1. ordered Mg0.2Zn0.8O [No. 71], (010) slab, 4.3 Å thick layer: hybrid DFT (HSE06) γ_surf 0.74 J/m²
2. NbMoN2 [P63/mmc], (11-20) surface, 5.8 Å film: DFT (PBEsol) workfunction 3.83 eV
3. KFeTi2O6 [No. 15], point defect S_O (site 3 of 3), 1-in-24 replacement: HISS (remark: not the ground state) calculated max. energy gap near EF 3.619 eV, calculated E_LUMO − E_HOMO 3.619 eV, total magnetization of the cell 20 μB, highest spin moment of any atom 4.031 μB
4. RhZnSn [F-43m], Al substituting for Zn, 1 in 8: HSE12s density of electronic states g(E) within roughly 0.4 eV on either side of the Fermi level 0.379 states/eV per atom
5. MgTi2Pt2 [No. 127], point defect C_i^{0}, 30-atom host supercell: DFT (r2SCAN) density of electronic states g(E) within roughly 0.4 eV on either side of the Fermi level 0.569 states/eV per atom
6. CsCl-type OsSi, point defect Cu_Os, 1-in-16 replacement: r²SCAN+SOC density of electronic states g(E) within roughly 0.4 eV on either side of the Fermi level 0.199 states/eV per atom
7. AgGaO2 [No. 33], (010) slab, 10.6 Å thick layer: DFT (PBEsol) calculated lowest direct bandgap 0.588 eV [experiment: bulk AgGaO2 (Pna21): band gap 2.2 eV (powder)]
8. MgCuAgI4 [No. 82]: PBEsol+D3(BJ) volume per atom 31.5 Å³ per atom
9. Ga3AlP2As2 [No. 38], point defect Sb_As, 1-in-8 replacement: hybrid DFT (HSE06) calculated max. energy gap near EF 1.764 eV, calculated E_LUMO − E_HOMO 1.764 eV
10. ordered WS1.5Se0.5 [No. 8]: HSE06@PBE calculated bandgap energy 1.42 eV
11. CaInGe [No. 194], point defect Ca_In^{0}, 36-atom supercell, referenced to the pure elements: hybrid DFT (HSE06) (remark: doubtful: it includes the strain energy of another functional's geometry) E_form 0.34 eV
12. YPt2Al3 [P-3m1]: DFT (r2SCAN) length of lattice vector a 5.374 Å, lattice parameter c 4.181 Å